DFT results

With PET-OMAD-S (machine-learned potential), we obtain for W6ReMo [P2/m] (1 + 1 superlattice) an atomic volume of 15.5 Å3/atom.
Calculations on anatase HfO2 [I41/amd, tetragonal] with DFT (PBEsol) yield an atomic volume of 13.9 Å3/atom. In experiments on HfO2 (P21/c), the volume is 11.53 Å³/atom (diffraction).
With vdW-DF-cx, we obtain for InBN2 [P3m1, trigonal] an atomic volume of 10.5 Å3/atom.
With PBE+D3(BJ), we obtain for Sn2Ge2S4Se3Te [P3m1, trigonal] (4 + 4 superlattice) an atomic volume of 22.7 Å3/atom.